DFT results

| Formula | Space group | System | Functional | Remark | Result | experiment |
|---|---|---|---|---|---|---|
| Mg4TeSe3 | Pmn21 | - | DFT (r2SCAN) | - | volume 28 Å³ per atom | - |
| Ru2B3 | P63/mmc | - | DFT (r2SCAN) | - | theoretical density 8.32 g/cm³; E_hull (compound itself excluded from the hull) -28 meV per atom; E_coh per atom 6.57 eV/atom; D(E_F) 0.19 per eV per atom | density 8.32 g/cm³ (hexagonal, theoretical density from lattice) |
| N2SnY3 | P6_3/mmc, hexagonal | - | DFT (r2SCAN) | - | bulk modulus K 116 GPa | - |
| cubic GeTe | Fm-3m | - | HSE06 with spin-orbit coupling where it matters, at 300 K | - | n-type DOS effective mass m_d* at the HSE06 level 0.29 m₀ | - |
| AlSbSeZn | R3m, rhombohedral | temperature: 300 | HSE06+D3 | - | lattice thermal conductivity along the c axis at 300 K (BTE, HSE06) 13.80 W/m-K | - |
| As2FeSc6 | P-62m, hexagonal | - | r2SCAN+rVV10, from the optical spectrum | - | plasma frequency of the Drude term 1.87 eV | - |
| LiNaSe | Pnma, orthorhombic | - | Boltzmann equation in r2SCAN+rVV10 | - | coherence fraction κ_C/(κ_P + κ_C) at 300 K from r2SCAN BTE calculations 4.62 %; lattice thermal conductivity anisotropy ratio κ_max/κ_min at 300 K (BTE, r2SCAN) 1.22; r2SCAN BTE phonon thermal conductivity κ_ph in the direction of poorest heat conduction at 300 K 3.30 W/m-K; mean relative phonon linewidth at 300 K (BTE, r2SCAN) 2.11 %; r²SCAN+rVV10 κ_l,avg at T = 300 K 3.6 W/m-K | - |
| BaCaGa4O8 | P-31m | - | HSEsol | - | calculated band gap 4.6 eV | - |
| F6PdRb2 | P6_3mc, hexagonal | - | the Bethe-Salpeter equation for an X-ray absorption spectrum (on r2SCAN's bands) | at one of F's 2 sites | BSE-calculated cross-section σ at the first peak of the fluorine K-edge NEXAFS spectrum 2.00 Mb | - |
| InAlO3 | Pnma | (121) surface | DFT (r2SCAN) | - | E_vac − E_VBM 6.9 eV | - |
| antimony selenide (Sb2Se3) | R-3m, rhombohedral | - | HSE06+D3 | - | volume 25 Å³ per atom | Sb2Se3 (Pnma): volume 27.09 Å³/atom (diffraction) |
| Cu2VO3(AsO4) | Cc | temperature: 300 | hybrid DFT (HSE06) | - | fractional four-phonon scattering rate Γ_4/Γ_tot of heat-carrying phonons at 300 K from the HSE06 Boltzmann transport equation (BTE) 28.4 %; phonon MFP at 50% of cumulative κ_L at 300 K from the HSE06 Boltzmann transport equation 11.1 nm | - |
| Ag4Ga2La | Cmmm, orthorhombic | - | DFT (PBEsol) | - | volume 19 Å³ per atom | - |
| CaMn3Al9 | C2/m | - | DFT (r2SCAN) | - | magnetic moment per atom 0.0 μ_B/atom | - |
| chalcopyrite silver gallium sulfide | - | - | Boltzmann equation in r2SCAN | - | coherence fraction κ_C/(κ_P + κ_C) at 300 K from r2SCAN BTE calculations 11.62 %; lattice thermal conductivity anisotropy ratio κ_max/κ_min at 300 K (BTE, r2SCAN) 1.19; r2SCAN BTE phonon thermal conductivity κ_ph in the direction of poorest heat conduction at 300 K 0.92 W/m-K; mean relative phonon linewidth at 300 K (BTE, r2SCAN) 3.58 %; orientationally averaged κ_lat at 300 K from r2SCAN 1.04 W/m-K | thermal conductivity 1.4 W/(m K) (chalcopyrite) |
| Zn2SnO4 | P4122 | - | hybrid DFT (HSE06) | - | volume 12 Å³ per atom | - |
| Sr2SnO4 | Cmce | - | DFT (r2SCAN) | - | calculated band gap 3.7 eV | optical gap 4.6 eV (roughly, at an unstated temperature, by optical absorption) |
| AlGa3N4 | Pm, monoclinic | - | hybrid DFT (HSE06) | - | calculated direct gap E_g^dir 3.69 eV; calculated fundamental gap including spin–orbit effects 3.69 eV | Al0.25Ga0.75N (alloy): optical gap 4.2 eV (film, nanostructure, 10 K, approximate absorption edge, waveguide layer in GaN quantum dot heterostructure, photoluminescence excitation); AlGa3N4 (alloy, P63mc): band gap 3.95 eV (film, 106 nm, 300 K, spectroscopic ellipsometry) |
| Mg2Cd5In5 | C2/m | - | phonons alone in r2SCAN, at 300 K | - | electronic mean free path ℓ at T = 300 K calculated with r²SCAN 8.2 nm | - |
| AsMn3(110) surface | Cmcm, orthorhombic | - | DFT (r2SCAN) | - | surface formation energy 0.8 J/m2 | - |
| Li4NbO12Ta3 | R3, rhombohedral | - | hybrid DFT (HSE06) | - | static dielectric constant κ 37 | - |
| AgHg2GaS4 | Pmn21 | - | r2SCAN+rVV10 | - | G 16 GPa; E 44 GPa | - |
| AgAlGeSe4 | I-4, tetragonal | - | r2SCANh | - | magnetic moment per atom 0.0 μ_B/atom | - |
| Ca3Mo2O7 | Cc, monoclinic | - | r2SCAN+U | - | theoretical density 4.62 g/cm³; E_hull (compound itself excluded from the hull) 10 meV per atom | - |